DFT results

DFT-PBEsol run on V2WGe2 (space group P4/mbm) (remark: without LO-TO splitting) finished: ω_max(Γ) = 336 1/cm
PET-OMAD-S (machine-learned potential) run on Pd4Tl3 (space group R-3) (remark: without LO-TO splitting) finished: ω_max(Γ) = 191 1/cm
DFT-r2SCAN run on Mn4GaC2As (space group P-6m2), FM finished: net magnetization = 1.17 μ_B/atom
DFT-r2SCAN run on Sn2MgO3 (space group Pmn21), +1% (001) biaxial strain finished: direction-averaged hole mass mh (harmonic mean) = 0.606 m_0, median optical transition energy = 4.426 eV, elastic strain energy = 0.528 meV per atom, mean in-plane stress σ∥ (positive = tensile) = 0.597 GPa
DFT-r2SCAN run on dolomite (CaMgC2O6), -0.8% uniaxial deformation along [11-20] finished: softest optical mode frequency at q = 0 (negative if unstable) = 148.5 1/cm, average ε∞ = 2.657, long-wavelength refractive index n∞ averaged over polarisation directions = 1.630; vs lab value: unstrained CaMgC2O6 (dolomite, R-3): refractive index = 1.64 (orientation-averaged, visible, relative to air)
PBEsol+DMFT run on SrRuSe3 (space group Pnma) finished: largest screened d-shell local moment in the paramagnetic phase = 0.303 μ_B, max. instantaneous d moment = 1.495 μ_B, quasiparticle mass enhancement factor m*/mb = 1.185
HSE12+SOC run on B2 MgLa (space group Pm-3m) finished: calculated band gap = 0.00 eV; vs lab value: band gap = 0 eV (a metal, no gap)
DFT-HSE06 run on USn (space group R-3m), +2.4% uniaxial deformation along [0001] (remark: doubtful: it relaxed to a cell whose proportions differ from the given one's by over 8%) finished: calculated band gap = 0.00 eV
DFT-HSE06 run on LuAsO4 (space group P21/c) finished: volume = 10.7 A^3/atom; vs lab value: LuAsO4 (I41/amd): volume = 12.53 Å³/atom (diffraction)
DFT-HSE06 run on CrZn12 (space group Im-3) (remark: not the ground state) finished: calculated band gap = 0.00 eV
vdW-DF-cx run on Ni (space group Fm-3m), -0.75% uniaxial strain along [111] finished: calculated band gap = 0.00 eV; vs lab value: unstrained Ni (Fm-3m): band gap = 0 eV (a metal, no gap)
HSE06+D3(BJ) run on 4H-GaSe, sheared by +1.5% between the [1-100] and [11-20] axes finished: calculated min. direct gap = 1.847 eV; vs lab value: GaSe (P63mc): band gap = 2.3 eV (film, 3 layers, 77 K, scanning tunnelling spectroscopy)
WC run on Sr4GaSi3 (space group Pmm2), +1% uniaxial deformation along [001] finished: calculated band gap = 0.00 eV
DFT-r2SCAN run on Pt3Cu4 (space group R3m) finished: volume = 13.4 A^3/atom
DFT (LDA) run on C24H20Si (space group P-421c), -0.5% (110) biaxial strain finished: calculated min. direct gap = 4.071 eV
r2SCAN+rVV10 run on PdGeTe3 (space group C2/m) (remark: doubtful: two programs disagree under rev-vdW-DF2) finished: unit cell dimension c = 9.967 angstrom
PET-OMat-S (machine-learned potential) run on IrNi4 (space group Immm) finished: polycrystalline shear modulus in the Voigt-Reuss-Hill approximation = 95.22 GPa, Young's modulus (Voigt–Reuss–Hill average) = 249.3 GPa, ν (Hill average) = 0.309, polycrystalline longitudinal sound velocity = 5.315 km s⁻¹, transverse elastic wave velocity in the polycrystal = 2.795 km s⁻¹, elastic Debye temperature θD = 410.6 K
SevenNet-l3i5 (machine-learned potential) run on B2 PtTi (space group Pm-3m), under 16 GPa finished: volume = 14.9 A^3/atom; vs lab value: PtTi (Pm-3m) at ambient pressure: volume = 16.26 Å³/atom (diffraction)
DFT-PBEsol run on Ba2ZnF6 (space group I4/mmm), -2% biaxial strain in the (110) plane finished: calculated band gap = 4.80 eV
PET-OMat-S+D3(BJ) (machine-learned potential) run on COS (space group R3m), under 1 GPa finished: softest optical mode frequency at q = 0 (negative if unstable) = 136.1 1/cm
DFT-PBEsol run on IrSi (space group P21/c) finished: volume = 13.6 A^3/atom; vs lab value: IrSi (Pnma): volume = 13.99 Å³/atom (diffraction)
DFT-PBEsol run on Ga3Al3P4N2 (space group P3m1) finished: heat of formation = -0.45 eV per atom
PET-OMat-S (machine-learned potential) run on Mg2BeCd2HgS6 (space group Pm) finished: volume = 23.0 A^3/atom
RPA@PBEsol run on L12 FePd3, non-spin-polarized (remark: doubtful: it includes the strain energy of another functional's geometry) finished: ΔE relative to the FM-initialized calculation = 1584 meV per Fe atom